Simulation summary

| formula | space group | method | result |
|---|---|---|---|
| Ba4 Mn3 O10 | Cmce, orthorhombic | r2SCAN+U | elongation of the equilibrium crystal shape 1.03; flatness of the equilibrium crystal shape 1.21; proportion of the equilibrium particle surface occupied by the dominant facet type 42 %; average surface energy of the equilibrium crystal shape 0.86 J/m²; E_form (5 nm NP) -2.505 eV/atom; sphericity (Wulff construction) 0.89 |
| Bi1 Ca1 Li1 (100) | Pnma, orthorhombic | r2SCAN | surface energy per unit area 0.71 J/m² |
| baryte (BaSO4) | - | PBEsol ΔSCF, scaled to measurement | estimated lowest 4f→5d absorption energy of Ce³⁺ 4.63 eV |
| Ga1 O3 Sc1 | R-3, rhombohedral | HSE06 | computed direct gap Eg^dir 6.29 eV; computed band-gap energy (incl. SOC) 6.20 eV |